LDA predicts that L10 FePt has a DOS near EF (about ±0.2 eV) of 0.711 states/eV per atom, an average vF of 4.574 10⁵ m/s, an electron spin polarization in an energy window around EF of -24.76 % and a largest on-site spin moment of 2.766 μ_B. In the lab, it shows an ordered moment of 2.8 μB (for Fe, by neutron diffraction, on a bulk sample).
GGA-PBEsol predicts that a (11-20) slab of Ti2CoCuSb2 [R3m, rhombohedral] (8.4 Å thin film) has a DOS near EF (about ±0.2 eV) of 0.656 states/eV per atom.
LDA predicts that δ-Pd2Al3 has a DOS near EF (about ±0.2 eV) of 0.239 states/eV per atom.
LDA gives the (10-10) surface of TiTaC2 [R-3m] (3.6 Å film) a DOS near EF (about ±0.2 eV) of 0.374 states/eV per atom.
GGA-PBEsol gives a (10-10) slab of Mg2Cu3Si [P6_3/mmc, hexagonal] (4.3 Å thin film) (remark: doubtful) a DOS near EF (about ±0.2 eV) of 0.470 states/eV per atom.
AM05 gives a (100) film of TiAl4 (about 11 Å thick ({210} on the underlying cubic axes), with Ga for the outermost Al) a DOS near EF (about ±0.2 eV) of 0.567 states/eV per atom.
PBE+D3(BJ) predicts that a (110) slab of body-centered cubic Au (6.9 Å thin film) has a DOS near EF (about ±0.2 eV) of 0.296 states/eV per atom.
GGA-PBE gives a (110) slab of NaPtInPb [F-43m, cubic] (7.3 Å thin film) a DOS near EF (about ±0.2 eV) of 0.486 states/eV per atom.
GGA-PBE gives Cr2VTe4 [C2/m, monoclinic] a DOS near EF (about ±0.2 eV) of 0.531 states/eV per atom, an electron spin polarization in an energy window around EF of 81.26 % and a largest on-site spin moment of 3.270 μ_B.
GGA-PBEsol predicts that the (110) surface of TiTaSi4 [F222] (6.2 Å film) has a DOS near EF (about ±0.2 eV) of 0.659 states/eV per atom.
WC gives a (010) slab of ordered PtGe0.5Si0.5 [Pmc2_1, orthorhombic] (6.0 Å thin film) a DOS near EF (about ±0.2 eV) of 0.570 states/eV per atom.
r²SCAN gives the (100) surface of TiSi [Cmmm] (9.0 Å film) a DOS near EF (about ±0.2 eV) of 0.703 states/eV per atom.
AM05 gives MgAl4 [C2/m] a DOS near EF (about ±0.2 eV) of 0.385 states/eV per atom.
AM05 predicts that the (010) surface of PtPdGe2 [Pmc21] (6.2 Å film) has a DOS near EF (about ±0.2 eV) of 0.484 states/eV per atom.
optB88-vdW predicts that a (001) slab of W2Mo [I4/mmm, tetragonal] (4.7 Å thin film) has a DOS near EF (about ±0.2 eV) of 1.989 states/eV per atom.
r2SCAN+D3(BJ)-ATM predicts that the (110) surface of IrO2 [Pa-3] (6.9 Å film) has a DOS near EF (about ±0.2 eV) of 0.613 states/eV per atom.